Computed values

cubic TiS2 (space group Fd-3m), at 2 GPa
functional: PBE
lattice parameter a: 9.693 Å
theoretical density: 3.268 g cm⁻³
mean nearest-neighbor separation: 2.421 Å
shortest S–X distance (X in the first shell): 2.421 Å
longest S bond length in the first coordination shell: 2.421 Å
relative change in volume ΔV/V_0: -3.831 %
experiment: TiS2 (P-3m1) at ambient pressure: density = 3.22 g/cm³ (approximate)

ZrTi2N3 (space group P-3m1), P3m1 order with 17% unlike pairs
functional: vdW-DF-cx
theoretical band gap: 0.00 eV

TiSi2O6 (space group C222)
functional: PBE
V/N: 16.0 Å^3/atom

Ti2Al3C4 (space group P63/mmc)
functional: PET-MAD-S 1.6 (machine-learned potential)
ΔE_f: -0.56 eV per atom

Na2Nb3S6Te (space group P-62m)
functional: PBEsol
V/N: 20.3 Å^3/atom

MnRh2Cu2 (space group P4/mmm)
functional: PBE
ΔE_f: 0.04 eV per atom

Au3Cu5Sb8 (space group P-3m1), -1% biaxial strain in the (0001) plane
functional: r2SCAN
lattice parameter a: 4.236 Å
unit cell dimension c: 21.30 Å
theoretical density: 9.445 g cm⁻³
mean nearest-neighbor separation: 2.685 Å
shortest Au–X distance (X in the first shell): 2.707 Å
longest Au bond length in the first coordination shell: 2.868 Å

HfTi7Si8 (space group Pm), under uniaxial strain of +1% in the [010] direction, other dimensions fixed
functional: r2SCAN
DOS near E_F (about ±0.4 eV): 0.365 states/eV per atom
strain energy: 1.173 meV/atom
stress along the uniaxial loading direction (positive for tension): 2.655 GPa

TiIrSi4 (space group R-3m)
functional: PBEsol
theoretical band gap: 0.00 eV

TaW2MoN4 (space group P-3m1)
functional: rSCAN
DOS near E_F (about ±0.2 eV): 0.411 states/eV per atom

Bi5SbSe6 (space group P3m1)
functional: PBE+D3(BJ)
ΔE_f: -0.33 eV per atom

Ge4SSeTe2 (space group C2/m)
functional: WC
remark: doubtful: the gap is so narrow that the bands may be crossed or inverted
theoretical smallest valence-to-conduction band gap at the same k-point: 0.038 eV

Cd6Se5Te (space group R3), -2% uniaxial strain along [0001]
functional: LDA
strain energy: 2.314 meV/atom
stress along the uniaxial loading direction (positive for tension): -1.218 GPa

Hf2Mo2CN (space group Cmmm)
functional: WC
DOS near E_F (about ±0.2 eV): 0.599 states/eV per atom

HfTi3Si4 (space group Pm), (001)-plane biaxial strain: +1%
functional: PBEsol
DOS near E_F (about ±0.2 eV): 0.293 states/eV per atom
strain energy: 2.516 meV/atom
mean in-plane stress σ_∥ (positive = tensile): 2.843 GPa

Ba2ZrTiO6 (space group P4/mmm), -1.2% uniaxial strain along [110]
functional: PBE
remark: doubtful
conduction-band effective mass: 0.71 m₀

NaLaTi2O6 (space group I-42m), +3% shear strain between [110] and [001]
functional: PBEsol
remark: doubtful
conduction-band effective mass: 0.79 m₀

Sc5InN6 (space group P2/m)
functional: PBE
bulk modulus K: 192 GPa

PbSrTi2O6 (space group P4/mmm), [110], [001] shear strain component = +1.5%
functional: PBE
shortest Pb–X distance (X in the first shell): 2.796 Å

NbW2MoSe8 (space group P-6m2), (0001)-plane biaxial strain: -3%
functional: GFN1-xTB (tight binding)
DOS near E_F (about ±0.4 eV): 0.308 states/eV per atom
strain energy: 18.30 meV/atom
mean in-plane stress σ_∥ (positive = tensile): -5.434 GPa

InSbSe2Te (space group R3m), constrained to the BiSbSe2Te lattice
functional: PBE+D3(BJ)
minimum optical phonon frequency ω_min at the Γ point (imaginary modes negative): 37.39 cm⁻¹

SnSiGe2O8 (space group P-1), (001)-plane biaxial strain: +1%
functional: BLYP
V/N: 10.4 Å^3/atom

Nb3Co3Ge2Si (space group P-62m), under biaxial strain of -3% in the (10-10) plane, other dimensions fixed
functional: LDA
DOS near E_F (about ±0.2 eV): 0.876 states/eV per atom
largest local spin magnetic moment μ_spin: 0.000 Bohr magnetons

WMoO6, sheet, -3% biaxial strain in its plane
functional: HSE06
remark: doubtful
electron affinity χ: 7.84 eV

ScCu2InO4 (space group C2/m), under uniaxial strain of +3% in the [001] direction, other dimensions fixed
functional: PBEsol
remark: doubtful
static dielectric constant: 12.1

Ba2ScNbO6 (space group P4/mmm), ordered, space group P4/mmm, 33% unlike pairs
functional: CHGNet 0.3.0 (machine-learned potential)
V/N: 14.5 Å^3/atom

AlSe (space group C2/m)
functional: optB88-vdW
harmonic mean of the directional hole effective masses: 0.444 m₀

TiZr2TaSi4 (space group Pmm2)
functional: r2SCAN
remark: doubtful: it includes the strain energy of another functional's geometry
ΔE_f: -0.45 eV per atom

orthorhombic NiSi (space group Pnma), (001)-plane biaxial strain: -1%
functional: PBE
lattice parameter a: 5.139 Å
lattice constant b: 3.324 Å
unit cell dimension c: 5.687 Å
theoretical density: 5.933 g cm⁻³
mean nearest-neighbor separation: 2.282 Å
shortest Si–X distance (X in the first shell): 2.282 Å
experiment: NiSi (orthorhombic Pnma): a = 5.186, b = 3.331 Å (Pnma setting, powder XRD, on the paper's own axes); unstrained NiSi (orthorhombic, Pnma): density = 5.92 g/cm³ (theoretical density)

MoRuN2 (space group Cmc21), -1% biaxial strain in the (001) plane
functional: PBE
longest Mo bond length in the first coordination shell: 2.283 Å
strain perpendicular to the (001) plane: 0.841 %

HfZrVN3 (space group I4mm)
functional: MACE-MPA-0 (machine-learned potential)
VRH shear modulus G: 111.3 GPa
Hill-averaged Young's modulus: 290.8 GPa
elastic constant C11: 414.9 GPa
elastic constant C12: 173.5 GPa
elastic constant C13: 164.7 GPa
elastic constant C33: 412.9 GPa

Li2V3O7 (space group Fmmm)
functional: r2SCAN
net magnetic moment μ: 0.25 Bohr magnetons per atom